| compound | symmetry | system | theory | result | experimental value |
|---|---|---|---|---|---|
| AuCuSn2 | Imm2, No. 44 | (010) surface, 5.3 Å film | PET-OMat-S (machine-learned potential) | surface energy 0.83 J m-2 | - |
| InGaAlPAs2 | Pm | - | PET-MAD-S 1.6 (machine-learned potential) | mean atomic volume 23.8 Å³/atom | - |
| rutile titania | - | (101) surface, 10.0 Å film | Buckingham (force field) | surface energy 1.85 J m-2 | TiO2 (rutile, P42/mnm): mean surface energy = 2.2 J/m² (anhydrous surface) |
| hexagonal sodium bismuthide | P63/mmc, No. 194 | (10-10) surface, 4.7 Å film | LDA | calculated smallest direct gap 0.199 eV | Na3Bi (P63/mmc): band gap = 0.3 eV (film, 2 layers, 5 K, scanning tunnelling spectroscopy) |